Calculated properties

Compound  Symmetry  System  measured  Functional  Remark  Result
Bi$_{11}$SbF$_{36}$  C2, No. 5  -  -  r²SCAN0  -  computed band-gap energy 7.48 eV
CaAl$_2$P$_2$  P6$_3$/mmc, No. 194  (10$\bar{1}$0)-oriented surface  -  r2SCAN  -  work function 3.57 eV
Ag$_2$SnTe$_2$Se  Cmc2$_1$, No. 36  -  -  HSE06  -  computed band-gap energy 0.54 eV
Ba$_3$Ti$_3$O$_6$(BO$_3$)$_2$  P$\bar{6}$2m, No. 189  -  volume 13.03 Å³/atom (diffraction)  r2SCAN  -  mean atomic volume 12.8 Å^3/atom
Y$_2$O$_2$(TeO$_3$)  P2$_1$/c, No. 14  -  -  HSE06  -  computed band-gap energy 4.80 eV
La$_3$Ni$_2$Si$_3$  Cmcm, No. 63  (010)-oriented surface, treated as non-magnetic  -  r2SCAN  -  work function 2.12 eV
MgS  F-43m  -  -  r²SCAN+rVV10  -  magnetic moment 0.00 Bohr magnetons per atom
MoNiP2  P63/mmc  (0001) surface  -  RPBE  on (0001), next to Ni  RPBE activation energy for H$_2$* dissociation 0.36 eV; RPBE energy of H$_2$ fragments coadsorbed on neighboring sites -0.25 eV